Simulation summary

DFT-PBE predicts that 15R-ZnS (R3m) (-2% biaxial strain in the (0001) plane) has a lattice constant a of 3.772 Å, a lattice constant c of 47.78 Å, a density of 4.123 g/cm³, a mean distance to the nearest neighbour of 2.332 Å, a shortest distance from Zn to its first shell of neighbours of 2.331 Å and a longest distance from Zn to its first shell of neighbours of 2.354 Å. When unstrained ZnS (15R, R3m) is measured, a = 3.82, c = 46.8 Å (hexagonal axes). When unstrained ZnS (phase not stated) is measured, the density is 4.09 g/cm³ (300 K). DFT-PBE predicts that Y4MgZnSe8 (F-43m) (at 2 GPa) has a lattice constant a of 11.47 Å, a density of 4.739 g/cm³, a mean distance to the nearest neighbour of 2.617 Å, a shortest distance from Mg to its first shell of neighbours of 2.561 Å, a longest distance from Mg to its first shell of neighbours of 2.561 Å and a change in volume of -3.426 %. DFT-PBEsol predicts that orthorhombic ZnB₂CSi (#31) has a lattice constant a of 2.880 Å, a lattice constant b of 10.90 Å, a lattice constant c of 3.951 Å, a density of 3.404 g/cm³, a mean distance to the nearest neighbour of 1.839 Å and a shortest distance from Si to its first shell of neighbours of 2.063 Å. DFT-PBEsol predicts that TaNbCo4 (P-6m2) (-2.4% biaxial strain in the (0001) plane) has a lattice constant a of 4.595 Å, a lattice constant c of 7.779 Å, a density of 11.90 g/cm³, a mean distance to the nearest neighbour of 2.437 Å, a shortest distance from Ta to its first shell of neighbours of 2.701 Å and a longest distance from Ta to its first shell of neighbours of 2.853 Å. PBE+U gives CsBaMnO<sub>3</sub> (Cmce) a lattice constant a of 6.110 Å, a lattice constant b of 11.92 Å and a lattice constant c of 13.21 Å. DFT-PBEsol gives W<sub>3</sub>Ti<sub>4</sub>MoSi<sub>8</sub> (Pm) a lattice constant a of 5.982 Å, a lattice constant b of 3.941 Å, a lattice constant c of 9.661 Å, a density of 7.754 g/cm³, a mean distance to the nearest neighbour of 2.494 Å and a β of the conventional cell of 90.06 °. DFT-PBEsol gives Mg<sub>3</sub>F<sub>2</sub>Br<sub>4</sub> (I4/mmm) (+1.2% (001) biaxial strain) a lattice constant a of 7.816 Å, a lattice constant c of 7.553 Å, a density of 3.099 g/cm³, a mean distance to the nearest neighbour of 2.259 Å, a shortest distance from F to its first shell of neighbours of 1.888 Å and a longest distance from F to its first shell of neighbours of 1.888 Å. DFT-PBEsol gives NaAg<sub>2</sub> (Fd-3m) a lattice constant a of 7.847 Å, a density of 6.562 g/cm³ and a mean distance to the nearest neighbour of 2.934 Å. As measured, it has a = 7.95 Å (quoted from Feschotte and Spitz).